DFT results

Crystal	Symmetry	Method	Volume [Å3/atom]	experiment
SrAgTeF	P4/nmm	r²SCAN	22.8	-
Co₃Ir₇	C2/m	r²SCAN	13.4	-
Zr₄Zn₂O	Pbam	r²SCAN	18.6	-
Cu₃Cr₃Te₈	R3̄m	r²SCAN	24.9	-
Zn2TeSe	R3m	r2SCAN+rVV10	25.2	-
HfMnP	Pnma	r²SCAN	14.3	-
CaCoB	P4/nmm	r2SCAN+rVV10	16.9	-
SrSc₂O	R3̄m	r²SCAN	21.5	-
w-BN	P6₃mc	r²SCAN	5.9	BN (F-43m): volume 5.91 Å³/atom (diffraction)
LiNi₃AlO₅	C2/m	r2SCAN+U	8.7	-
DyCoGa5	P4/mmm	r²SCAN	16.8	-
Y₃ScO₆	Ia3̄	r²SCAN	14.1	-